{"compound": "Bi₂K₂O₂SSe", "space_group": "P4mm", "method": "HISS+SOC", "computed smallest direct gap [eV]": 1.793}
{"compound": "monoclinic NiP2", "space_group": "C2/c", "system": "-1.5% biaxial strain in the (010) plane", "method": "r2SCAN", "computed smallest direct gap [eV]": 0.511, "experiment": "unstrained NiP2 (C2/c): optical gap = 0.73 eV (300 K, direct)"}
{"compound": "HgPb₂S₂Se", "space_group": "P3̄m1", "method": "DSH+SOC", "computed smallest direct gap [eV]": 0.747}
{"compound": "BiGaO₄", "space_group": "Cmmm", "system": "+2.25% shear strain between [100] and [001]", "method": "HSE06", "computed smallest direct gap [eV]": 1.096, "energy relative to the unstrained cell [meV/atom]": 1.243, "shear stress [GPa]": 1.519}
{"compound": "rhombohedral barium titanate", "system": "+3% biaxial strain in the (10-10) plane", "method": "RS-DDH", "computed smallest direct gap [eV]": 4.796, "experiment": "unstrained BaTiO3 (P4mm): smallest direct gap = 3.05 eV (298 K, optical absorption)"}
{"compound": "CaH₄KRb", "space_group": "I4mm", "method": "GW (G0W0@HSE06)", "computed smallest direct gap [eV]": 6.504}
{"compound": "MgHgZn2Te4", "space_group": "P3m1", "method": "HSE06", "computed smallest direct gap [eV]": 1.311}
{"compound": "Cu2CrS4", "space_group": "P-42m", "system": "+2% biaxial strain in the (001) plane", "method": "mTASK", "computed smallest direct gap [eV]": 0.712}
{"compound": "Cd3HgS3Te", "space_group": "P3m1", "method": "HSE06", "computed smallest direct gap [eV]": 0.249}
{"compound": "Na₂Pb₂Se₃", "space_group": "C2/m", "method": "r2SCAN", "computed smallest direct gap [eV]": 1.698}
{"compound": "MgO₂Sn", "space_group": "I4mm", "system": "+0.5% biaxial strain in the (100) plane", "method": "r²SCAN+D3(BJ)", "computed smallest direct gap [eV]": 2.598}
{"compound": "AsGa₂In₂P₃", "space_group": "P4̄m2", "method": "HSE06", "computed smallest direct gap [eV]": 1.458}
{"compound": "Br₃Cl₂NbRb₂Se", "space_group": "Fmm2", "method": "HISS", "computed smallest direct gap [eV]": 2.813}
{"compound": "Ga₂SSe₂", "space_group": "I4₁md", "method": "HSE06", "computed smallest direct gap [eV]": 2.844}
{"compound": "MgO₄Zn₃", "space_group": "P4̄3m", "system": "-1.5% uniaxial strain along [001]", "method": "MN15", "computed smallest direct gap [eV]": 4.755, "experiment": "MgO4Zn3 (alloy, P63mc): band gap = 3.83 eV (film, optical absorption)"}
{"compound": "silica", "space_group": "P2₁/c", "system": "+1.5% biaxial strain in the (100) plane, other dimensions held", "method": "r2SCAN", "computed smallest direct gap [eV]": 6.267, "experiment": "unstrained SiO2 (P42/mnm): optical gap = 8.75 eV (single crystal, 290 K, optical absorption threshold)"}
{"compound": "AlGaIn₂P₄", "space_group": "Cm", "system": "-3.6% biaxial strain in the (100) plane, other dimensions held", "method": "HSE06", "computed smallest direct gap [eV]": 2.056}
{"compound": "ε-FeSi", "space_group": "P213", "method": "HSE12", "remark": "doubtful: the k-points may have missed a band edge, or a crossing of bands", "computed smallest direct gap [eV]": 2.012, "experiment": "smallest direct gap = 0.08 eV (single crystal, 4.2 K, infrared reflectivity and THz spectroscopy)"}
{"compound": "IGZO", "space_group": "R3m", "system": "-3% uniaxial strain along [11-20]", "method": "HSE06", "computed smallest direct gap [eV]": 2.977, "energy relative to the unstrained cell [meV/atom]": 6.116, "uniaxial stress, positive in tension [GPa]": -5.665, "experiment": "unstrained InGaZnO4 (R-3m): band gap = 3.5 eV (single crystal)"}
{"compound": "Ba₂BrO₃Tl", "space_group": "P4/nmm", "method": "DD-r²SCANH", "computed smallest direct gap [eV]": 2.869}
{"compound": "tetragonal tungsten trioxide", "space_group": "P4/ncc", "method": "HSE06", "computed smallest direct gap [eV]": 2.026, "experiment": "WO3 (P21/c): smallest direct gap = 3.5 eV (direct optical gap, photoelectrochemical)"}
{"compound": "AsCdGe₂MgP₃", "space_group": "P1", "system": "+4.5% uniaxial strain along [010], other dimensions held", "method": "PBEsol", "computed smallest direct gap [eV]": 0.710}
{"compound": "MgAl2TiO6", "space_group": "R3", "system": "-2.4% uniaxial strain along [0001]", "method": "evGW0@PBEsol", "computed smallest direct gap [eV]": 6.545}
{"compound": "Al₂GeMgN₄", "space_group": "I4̄", "method": "AM05", "computed smallest direct gap [eV]": 2.936}